Computed values

WMoS4 in P-6m2 | PBE+D3(BJ) | lattice parameter a: 3.150 Å | c lattice constant: 12.10 Å | crystal density: 6.516 g/cm3 | nearest-neighbor distance averaged over all atoms: 2.403 Å | minimum first-shell coordination distance d_min of Mo: 2.400 Å | longest Mo–neighbour distance in the first coordination sphere: 2.400 Å
TiHf2TaSi4 in Pmmm, no. 47 | DFT-PBEsol | lattice parameter a: 3.706 Å | cell parameter along the b axis: 4.537 Å | c lattice constant: 7.552 Å | crystal density: 9.130 g/cm3 | nearest-neighbor distance averaged over all atoms: 2.618 Å
CaPbW2O8 in I-4, at 15 GPa | DFT-r2SCAN | lattice parameter a: 5.176 Å | c lattice constant: 10.96 Å | crystal density: 8.405 g/cm3 | nearest-neighbor distance averaged over all atoms: 1.883 Å | ⟨d⟩ from the Pb site to its 8 NNs: 2.449 Å
Cs2PbO3 in Cmc2_1, no. 36, at 4 GPa | DFT-PBEsol | lattice parameter a: 10.96 Å | cell parameter along the b axis: 7.547 Å | c lattice constant: 5.939 Å | crystal density: 7.047 g/cm3 | nearest-neighbor distance averaged over all atoms: 2.337 Å | minimum first-shell coordination distance d_min of Cs: 2.814 Å [expt.: Cs2PbO3 (Cmc21): a = 11.32, b = 7.84, c = 6.05 Å (on the paper's own axes)]
CsSc3Au2Te6 in C2/m, no. 12, -1.5% uniaxial strain along [010] | DFT (LDA) | lattice parameter a: 17.31 Å | cell parameter along the b axis: 4.084 Å | c lattice constant: 10.37 Å | crystal density: 6.912 g/cm3 | nearest-neighbor distance averaged over all atoms: 2.852 Å | minimum first-shell coordination distance d_min of Sc: 2.811 Å
Rb2SiF6 in Fm-3m, no. 225, -0.5% uniaxial strain along [111] | DFT-PBEsol | lattice parameter a: 8.400 Å | crystal density: 3.507 g/cm3 | nearest-neighbor distance averaged over all atoms: 1.989 Å | minimum first-shell coordination distance d_min of Rb: 2.990 Å | longest Rb–neighbour distance in the first coordination sphere: 3.002 Å | mean lateral strain ε_lat: 0.135 % [expt.: unstrained Rb2SiF6 (Fm-3m): a = 8.446 Å (293 K, powder X-ray diffraction), density 3.332 g/cm³ (293 K)]
ZrNbCN in P4/mmm, +1.2% biaxial strain in the (001) plane | DFT-PBEsol | lattice parameter a: 3.214 Å | c lattice constant: 4.516 Å | crystal density: 7.481 g/cm3 | nearest-neighbor distance averaged over all atoms: 2.258 Å | minimum first-shell coordination distance d_min of N: 2.258 Å | longest N–neighbour distance in the first coordination sphere: 2.273 Å
HfZr2N3 in C2/m, -2% uniaxial strain along [001] | DFT-r2SCAN | lattice parameter a: 14.09 Å | cell parameter along the b axis: 3.249 Å | c lattice constant: 6.334 Å | crystal density: 9.472 g/cm3 | nearest-neighbor distance averaged over all atoms: 2.249 Å | minimum first-shell coordination distance d_min of Zr: 2.255 Å
RuCoNi in C2/m, +3% uniaxial strain along [010] | DFT-r2SCAN | lattice parameter a: 9.154 Å | cell parameter along the b axis: 2.709 Å | c lattice constant: 6.009 Å | crystal density: 10.16 g/cm3 | nearest-neighbor distance averaged over all atoms: 2.467 Å | minimum first-shell coordination distance d_min of Ru: 2.545 Å
HfZr4O10 in R-3m, no. 166 | DFT-r2SCAN | lattice parameter a: 3.594 Å | c lattice constant: 44.02 Å | crystal density: 7.114 g/cm3 | nearest-neighbor distance averaged over all atoms: 2.197 Å | minimum first-shell coordination distance d_min of Zr: 2.202 Å | longest Zr–neighbour distance in the first coordination sphere: 2.208 Å
NbMoS3Se in P3m1, -1% uniaxial strain along [1-100] | PBE+D3(BJ) | lattice parameter a: 3.236 Å | c lattice constant: 12.09 Å | crystal density: 5.478 g/cm3 | nearest-neighbor distance averaged over all atoms: 2.445 Å | minimum first-shell coordination distance d_min of Se: 2.526 Å | longest Se–neighbour distance in the first coordination sphere: 2.534 Å
MnZnPI in Cm, no. 8 | DFT-PBE | lattice parameter a: 7.052 Å | cell parameter along the b axis: 4.208 Å | c lattice constant: 7.505 Å | crystal density: 4.362 g/cm3 | nearest-neighbor distance averaged over all atoms: 2.427 Å | conventional unit-cell parameter β: 108.0 °
CoPd in C2/m, no. 12, -1% biaxial strain in the (100) plane | DFT-PBE | lattice parameter a: 9.021 Å | cell parameter along the b axis: 2.655 Å | c lattice constant: 4.526 Å | crystal density: 10.42 g/cm3 | nearest-neighbor distance averaged over all atoms: 2.526 Å | minimum first-shell coordination distance d_min of Co: 2.454 Å
Hf2Zr2Ti3N7 in R3m, no. 160, +0.75% biaxial strain in the (0001) plane | DFT (LDA) | lattice parameter a: 3.118 Å | c lattice constant: 52.45 Å | crystal density: 8.809 g/cm3 | nearest-neighbor distance averaged over all atoms: 2.177 Å | minimum first-shell coordination distance d_min of Zr: 2.238 Å | longest Zr–neighbour distance in the first coordination sphere: 2.247 Å
YIr2Si2 in I4/mmm, no. 139, at 9 GPa | DFT (LDA) | lattice parameter a: 3.962 Å | c lattice constant: 9.689 Å | crystal density: 11.56 g/cm3 | nearest-neighbor distance averaged over all atoms: 2.474 Å | volume change: -4.030 % [expt.: YIr2Si2 (ThCr2Si2-type (low-temperature polymorph), I4/mmm) at ambient pressure: a = 4.048 Å (300 K, powder XRD)]
Ga2BP3 in P3m1, no. 156, at 1.5 GPa | DFT-r2SCAN | lattice parameter a: 3.629 Å | c lattice constant: 8.996 Å | crystal density: 3.937 g/cm3 | nearest-neighbor distance averaged over all atoms: 2.153 Å | average distance from the P site to its first coordination shell: 2.220 Å